Computed values

- ordered InP0.5As0.5 (No. 115): DFT-LDA computed energy band gap 0.00 eV
- zinc blende GaSb (No. 216), uniaxially strained by +2% along [111]: MACE-MPA-0 (machine-learned potential) E_strained − E_unstrained 3.177 meV atom⁻¹, longitudinal stress in uniaxial tension (+) or compression (−) 1.705 GPa
- In7P3Sb4 (No. 160): PET-MAD-S 1.6+D3(BJ) (machine-learned potential) ΔHf -0.22 eV/atom
- BeCd2HgTe4 (beryllium cadmium mercury telluride) (No. 6), (010) plane strained biaxially by -1.5%: DFT (PBE) lattice parameter a 6.332 Å, b-axis length 4.541 Å, unit-cell edge length c 8.886 Å, density ρ 6.141 g/cm³, mean distance to the closest neighbouring atom 2.648 Å, min. Hg–1NN distance 2.832 Å
- rorisite (CaFCl) (P4/nmm): DFT-LDA computed Eg^dir 5.449 eV
- TaS2 (tantalum sulfide), free-standing 2D crystal: DFT (PBEsol) lattice parameter a 3.329 Å, mean distance to the closest neighbouring atom 2.461 Å, height difference Δz between the highest and lowest atoms 3.073 Å
- TlGaSb2 (thallium gallium antimonide) (No. 115): DFT (PBEsol) elastic stiffness coefficient c44 25.33 GPa, Poisson's ratio νH in the Hill approximation 0.298, longitudinal acoustic velocity (polycrystalline average) 3.232 km s⁻¹, transverse elastic wave velocity in the polycrystal 1.732 km s⁻¹, θD from the mean sound velocity 180.6 K
- intermetallic FeNi2 (No. 139): DFT (PBEsol) magnetization M 1.24 μB/atom; vs expt.: FeNi2 (alloy, Fm-3m): saturation moment per atom = 1.444 μB (2 K, SQUID)